{"compound": "tetragonal BiYO2Te", "space_group": "I4mm", "method": "MACE-MPA-0 (machine-learned potential)", "average volume per atom [Å3/atom]": 20.2}
{"compound": "MnAl12", "space_group": "Im-3", "system": "(001) surface, 7.4 Å film", "method": "r2SCAN", "γ_surf [J m⁻²]": 1.24}
{"compound": "orthorhombic Ti3MoN2", "space_group": "Imm2", "method": "SevenNet-l3i5 (machine-learned potential)", "E_form [eV atom⁻¹]": -1.11}
{"compound": "rhombohedral AgAl", "space_group": "R-3m", "system": "In-for-Ag substitution, 1/16 substitution", "method": "LDA", "density of electronic states g(E) within roughly 0.4 eV on either side of the Fermi level [states/eV per atom]": 0.327}
{"compound": "CSi3", "space_group": "P3m1", "method": "PET-OMAD-S (machine-learned potential)", "E_form [eV atom⁻¹]": 0.24}
{"compound": "hexagonal Co3Ge2", "space_group": "P-6m2", "system": "(11-20) facet, 3.9 Å slab", "method": "PBE", "net magnetic moment μ [μB/atom]": 0.60}
{"compound": "rhombohedral C3Si5", "space_group": "R3m", "system": "(11-20) facet, 7.9 Å slab", "method": "PBE", "mean NN distance [Å]": 1.854, "z_max − z_min of the slab's atomic positions [Å]": 7.902, "minimum distance between any two atoms [Å]": 1.373}
{"compound": "trigonal CuGaS2", "space_group": "P3m1", "system": "(11-20) facet, 3.7 Å slab", "method": "SevenNet-0 (machine-learned potential)", "γ_surf [J m⁻²]": 0.19}
{"compound": "monoclinic InGaSSe", "space_group": "Cm", "system": "two-dimensional crystal, 2L", "method": "rev-vdW-DF2", "remark": "doubtful", "ionization potential [eV]": 5.98}
{"compound": "orthorhombic WMo", "space_group": "Pmmm", "method": "PET-MAD-S 1.6 (machine-learned potential)", "average volume per atom [Å3/atom]": 15.9}
{"compound": "orthorhombic Pb2SSe", "space_group": "Pmm2", "method": "r2SCAN", "theoretical electronic band gap [eV]": 0.72, "lab value": "PbS0.5Se0.5 (alloy, Fm-3m): band gap = 0.33 eV (300 K)"}
{"compound": "monoclinic TaNbC", "space_group": "P2/m", "system": "Hf-for-Ta substitution (site 1 of 2), 1/8 substitution", "method": "PBE", "cell length a [Å]": 4.996, "unit-cell edge length b [Å]": 3.141, "lattice parameter c [Å]": 10.86, "doped-site bond distance d_avg, averaged over the 3 nearest neighbours [Å]": 2.267, "relative change in volume per atom [%]": 0.906}
{"compound": "monoclinic In2GaSb2As", "space_group": "Cm", "system": "(010) facet, 9.0 Å slab", "method": "PBE", "γ_surf [J m⁻²]": 0.38}
{"compound": "TiVO4", "space_group": "Cm", "method": "PBE", "net magnetic moment μ [μB/atom]": 0.17}
{"compound": "In2AlAs3", "space_group": "I-4m2", "system": "(100) surface, 10.5 Å film", "method": "PBE", "remark": "doubtful: it includes the strain energy of another functional's geometry", "γ_surf [J m⁻²]": 0.53}
{"compound": "trigonal CdMnTe2", "space_group": "P-3m1", "system": "(11-20) facet, 8.3 Å slab", "method": "revPBE", "remark": "doubtful: it includes the strain energy of another functional's geometry", "γ_surf [J m⁻²]": -0.11}
{"compound": "trigonal TiSnTaS6", "space_group": "P3m1", "system": "neutral S vacancy defect (site 3 of 6), supercell of 36 atoms", "method": "SCAN", "density of electronic states g(E) within roughly 0.4 eV on either side of the Fermi level [states/eV per atom]": 0.258}
{"compound": "orthorhombic Th2SiGe", "space_group": "Pmc21", "system": "neutral Th vacancy defect (next to 4 Ge and 3 Si), supercell of 32 atoms", "method": "PBEsol", "density of electronic states g(E) within roughly 0.4 eV on either side of the Fermi level [states/eV per atom]": 0.737}
{"compound": "B1 TiC", "system": "Ta-for-Ti substitution, 1/16 substitution", "method": "AM05", "remark": "doubtful: it includes the strain energy of another functional's geometry", "substitution energy [eV]": -0.05}
{"compound": "rhombohedral SnSi4C5", "space_group": "R3m", "system": "neutral C vacancy defect (site 4 of 5), vs. pure elements, 40 atoms/cell", "method": "MACE-MPA-0 (machine-learned potential)", "defect formation energy [eV]": -0.50}
{"compound": "2H-GaAs", "system": "(10-10) facet, 3.5 Å slab", "method": "PBE0@PBE", "ionization potential [eV]": 6.03, "lab value": "GaAs (F-43m): ionisation energy = 5.47 eV (vacuum-cleaved surface)"}
{"compound": "α-quartz GeO2", "system": "(0001) facet, 7.7 Å slab", "method": "HSE06", "ionization potential [eV]": 9.55}
{"compound": "tetragonal AgGaS2", "system": "(110) facet, 6.0 Å slab", "method": "PBE0@PBE", "theoretical electronic band gap [eV]": 3.77, "lab value": "bulk AgGaS2 (chalcopyrite, I-42d): band gap = 2.7 eV (298 K)"}
{"compound": "In12P6As3Bi2Sb", "space_group": "P1", "method": "revPBE", "remark": "doubtful: it includes the strain energy of another functional's geometry", "mixing energy relative to In4P2AsSb and In4P2AsBi in the Cm structure [meV atom⁻¹]": 0.409}